Calculated properties

1. NaAlAs (space group C2/m, no. 12): DFT (PBEsol) volume per atom 22 Å³/atom
2. CePt2Zn3 (space group P6/mmm, no. 191): PET-OMat-S (machine-learned potential) volume per atom 18 Å³/atom
3. wollastonite-type CaGeO3: HSE12s calculated min. direct gap 5.843 eV
4. In3Al3As4P2 (space group Cm, no. 8): PET-OMAD-S (machine-learned potential) Debye temperature from elastic wave velocities 299.4 K
5. CrCo (space group R-3m, no. 166): MEAM (force field) volume per atom 11 Å³/atom
6. PbCd5S4Se2 (space group P3m1): BEEF-vdW effective mass of electrons 0.18 m_e
7. ordered Sn1.5Si1.5N4 (space group C2, no. 5), +0.5% uniaxial strain along [001]: DFT (r2SCAN) (remark: doubtful) hole conductivity effective mass (directional harmonic mean) 1.534 m_e
8. C7H9NO6S (space group P-1, no. 2), at 1.5 GPa: rVV10 lowest zone-center optical phonon frequency (negative if imaginary) 52.56 1/cm
9. AlFeO3 (space group R3c): DFT (PBEsol) (remark: not the ground state) total magnetic moment per atom 1.0 μB/atom; vs lab value: AlFeO3 (orthorhombic, Pna21): saturation moment per atom = 0.08 μB (powder, approximate, spontaneous magnetization per Fe)
10. Sc2Hf5ZrN8 (space group I4/mmm, no. 139), at 2 GPa: DFT (PBEsol) average DOS within approximately ±0.4 eV of the Fermi level 0.280 states/eV per atom
11. Hf3TaAu8 (space group Immm, no. 71): SevenNet-0 (machine-learned potential) (remark: without LO-TO splitting) top zone-centre optical mode 162 1/cm
12. Mn2AlInN (space group P4/mmm, no. 123): SevenNet-l3i5 (machine-learned potential) (remark: without LO-TO splitting) top zone-centre optical mode 614 1/cm
13. LiCrO2 (space group C2/m, no. 12): SCAN highest spin magnetic moment among all atomic sites 2.752 Bohr magnetons; vs lab value: LiCrO2 (R-3m): ordered moment = 2.68 μB (for Cr, neutron diffraction)
14. Pb5Ge6C (space group Pm, no. 6): DFT (r2SCAN) mass per unit volume 8.043 g/cm3, average distance from each atom to its closest neighbor 2.576 Å, a-axis length 8.514 Å, cell length b 3.202 Å, unit cell dimension c 11.24 Å, β (conventional cell) 90.42 degrees
15. Mg2Hg2ZnTe5 (space group R3m): PET-MAD-S 1.6 (machine-learned potential) enthalpy of formation -0.4 eV per atom
16. Y2Si2O7 (space group P21/m), -2% biaxial strain in the (001) plane: PET-OMat-S+D3(BJ) (machine-learned potential) volume per atom 13 Å³/atom; vs lab value: unstrained Y2Si2O7 (P21/m): volume = 12.79 Å³/atom (diffraction)
17. InGaAl4Sb2As4 (space group C2/m): PET-OMat-S (machine-learned potential) B0 59 GPa
18. TiCoCu (space group I4mm, no. 107): MACE-MPA-0 (machine-learned potential) VRH shear modulus G 65.66 GPa, VRH-averaged elastic modulus E 174.8 GPa, energy per atom referenced to the Cmcm structure 25.98 meV/atom, isotropic Poisson ratio (VRH) 0.331
19. MoTe2 (space group P-6m2, no. 187), at 2 GPa: GW (G0W0 from PBEsol) calculated min. direct gap 1.367 eV, median energy of optical transitions 3.578 eV; vs lab value: MoTe2 (P63/mmc): smallest direct gap = 1.06 eV (roughly, as the A exciton's energy, at an unstated temperature, by spectroscopic ellipsometry, on exfoliated multilayer flakes)
20. Y6NbSe12 (space group R-3, no. 148): DFT (PBEsol) volume per atom 26 Å³/atom
21. AlGa3Te3Se (space group Cm, no. 8), +0.5% biaxial strain in the (001) plane: HSE06+D3 calculated electronic band gap 1.4 eV
22. BeSe2 (space group Pnnm, no. 58): DFT (r2SCAN) volume per atom 18 Å³/atom
23. TaAl2O4 (space group Imma, no. 74): DFT (PBEsol) enthalpy of formation -2.3 eV per atom
24. Cd2Sn3O8 (space group C2/m, no. 12): DFT (PBEsol) calculated electronic band gap 1.1 eV